Computed values

Q: What does r²SCAN give for LuWOs2 (Pm-3m)?
A: The volume is 16.5 Å³ per atom.

Task: estimate the PBE result for Ba3BeO3Te (R-3c).
Answer: volume 23.7 Å³ per atom

Task: estimate the PBE result for CsCu2Cl3 (Cmcm).
Answer: volume 28.6 Å³ per atom
In the lab, it shows a volume of 26.32 Å³/atom (diffraction).

Q: What does HSE06 give for RbMnP (P4/nmm)?
A: The volume is 25.7 Å³ per atom.

Q: What does PBE give for NiCl2 (nickel chloride) (I212121)?
A: The volume is 27.9 Å³ per atom.
In the lab, NiCl2 (R-3m) shows a volume of 20.31 Å³/atom (diffraction).

Task: estimate the r²SCAN result for Li2SrSi2 (I4/mmm).
Answer: volume 21.4 Å³ per atom

Task: estimate the r²SCAN result for BaPd2SnAs (I4/mmm).
Answer: volume 22.6 Å³ per atom

Q: What does r2SCAN+rVV10 give for ThIrCl (P-3m1)?
A: The volume is 26.0 Å³ per atom.

Task: estimate the r²SCAN result for Bi2CoFeO6 (P4mm).
Answer: volume 13.1 Å³ per atom

Task: estimate the r²SCAN result for LaUSe5 (Pmmn).
Answer: volume 24.3 Å³ per atom

Task: estimate the r²SCAN result for V6NiSb (Pm-3).
Answer: volume 13.8 Å³ per atom

Task: estimate the r2SCAN+rVV10 result for ScHS2 (Cmc21).
Answer: volume 19.7 Å³ per atom